DFT results

Within evGW@r²SCAN, fluorite cadmium(II) fluoride is found to have a computed direct band gap of 7.713 eV. As measured, it has a smallest direct gap of 8.7 eV. Within DFT-HSE06, trigonal S1 Sr3 Te2 in P-3m1, #164 is found to have a computed direct band gap of 3.169 eV. Within r²SCAN+rVV10, rhombohedral Sb2 Se2 Te1 in R3m, #160 (-2.4% uniaxial strain along [1-100]) is found to have a computed direct band gap of 0.534 eV. Within DD-RSH-CAM, monoclinic Lu1 S2 in C2/m, #12 is found to have a computed direct band gap of 3.421 eV. Within CAM-B3LYP+SOC, SrPbV2O8 in P-3 (on the lattice of SrGeV2O8) is found to have a computed direct band gap of 7.320 eV. Within HLE17, tetragonal Cs2 Si1 Te4 Zn1 in I-42m, #121 is found to have a computed direct band gap of 2.046 eV. monoclinic C2H3AgClN in P2_1/m, #11 (at 3 GPa) was studied in DFT-r2SCAN, where its computed direct band gap equals 3.271 eV. GaB3N3As in P3m1 was studied in HSE12s (remark: doubtful), where its computed direct band gap equals 0.555 eV. Within evGW0@r²SCAN, orthorhombic Cd1 Cu2 S2 Se2 Si1 in Fmm2, #42 is found to have a computed direct band gap of 1.395 eV. β-gallium(II) sulfide in P6_3/mmc, #194 was studied in GW (G₀W₀@r²SCAN), where its computed direct band gap equals 3.155 eV. Measurements on it find a smallest direct gap of 2.92 eV (modulated reflectance at room temperature). Within DFT-PBEsol, rhombohedral potassium dichloroiodate(I) in R-3m, #166 is found to have a computed direct band gap of 2.407 eV. Within DFT-PBEsol, Li2KI3 in P-4m2 (at 4 GPa) is found to have a computed direct band gap of 4.166 eV. rhombohedral Be1 Cd2 Te8 Zn5 in R3m, #160 was studied in r²SCAN0+SOC, where its computed direct band gap equals 2.520 eV. Within B1WC, sinoite (disilicon dinitride oxide) (+3% biaxial strain in the (001) plane) is found to have a computed direct band gap of 6.094 eV. rhombohedral I6 K1 La1 Na2 in R3, #146 (+0.5% biaxial strain in the (0001) plane) was studied in DFT-HSE06, where its computed direct band gap equals 4.635 eV. Within AM05, magnesium metagermanate ilmenite is found to have a computed direct band gap of 4.174 eV. As measured, MgGeO3 (Pbca) has an optical gap of 5.68 eV (polycrystal, 295 K, diffuse reflectance). K2ThBr6 in P-31m (-1% uniaxial strain along [11-20]) was studied in HSEsol, where its computed direct band gap equals 5.591 eV. trigonal S5 Se1 Sn3 in P3m1, #156 (+0.75% biaxial strain in the (0001) plane) was studied in GW (G₀W₀@HSE06), where its computed direct band gap equals 2.423 eV. Y2O2Se in P-3m1 (-1% uniaxial strain along [11-20]) was studied in DFT-HSE06, where its computed direct band gap equals 3.379 eV. cubic Ba2 Ca1 H6 in Fm-3m, #225 was studied in DFT-HSE06, where its computed direct band gap equals 3.301 eV, its direction-averaged hole mass mh (harmonic mean) equals 2.247 mₑ, its GH equals 15.63 GPa, its Hill-averaged Young's modulus equals 38.96 GPa, its elastic constant C11 equals 60.70 GPa and its elastic constant C12 equals 8.00 GPa. Within GW (G₀W₀@r²SCAN), rhombohedral Ga3 In1 N4 in R3m, #160 (+0.75% shear strain between [1-100] and [11-20]) is found to have a computed direct band gap of 1.630 eV. In the lab, Ga3 In1 N4 (alloy, P63mc) shows a band gap of 2.55 eV (film, 105 nm, 295 K, optical transmission). Within OFR2, ZnGa2SiAs4 in I-42m is found to have a computed direct band gap of 1.046 eV. Within PBEsol0, orthorhombic bismuth niobate in Cmc2_1, #36 (+2% biaxial strain in the (001) plane, other dimensions held) is found to have a computed direct band gap of 4.602 eV. When unstrained BiNbO4 (P-1) is measured, the band gap is 3.36 eV (powder, diffuse reflectance). Within DFT-HSE06, orthorhombic copper scandium oxide in Pna2_1, #33 is found to have a computed direct band gap of 2.695 eV. In the lab, CuScO2 (3-layer polytype, R-3m) shows an optical gap of 3.88 eV (powder, UV-vis absorption spectra).